Computed values

* trigonal yttrium selenide (Y$_{2}$Se$_{3}$) (P$\bar{3}$m1), sheared by +2.25% between the [1$\bar{1}$00] and [0001] axes: HSE06 strong-absorption onset (α = 10 μm⁻¹) 2.764 eV, 589 nm reflectivity 27.84 %, n at 589 nm 3.234, k at 589 nm 0.001, n at 193 nm 2.087, k at 193 nm 2.208
* Sn2Si4GeC (Pm), at 4.5 GPa: AM05 electronic density of states near the Fermi level (within about 0.2 eV) 0.119 states/eV per atom
* rhombohedral magnesium cadmium lead oxide (Mg$_{3}$CdPbO$_{6}$) (R3m): PBEsol atomic volume 13.7 Å³/atom
* Ag15P4S16Cl3 (I-43d), +1.5% biaxial strain in the (110) plane: PBEsol (remark: doubtful: the cells may differ in a second way, such as a distortion that only some of them made, so their differences needn't come from the stated change) atomic volume 20.7 Å³/atom; vs observed: unstrained Ag15P4S16Cl3 (I-43d): volume 21.49 Å³/atom (diffraction)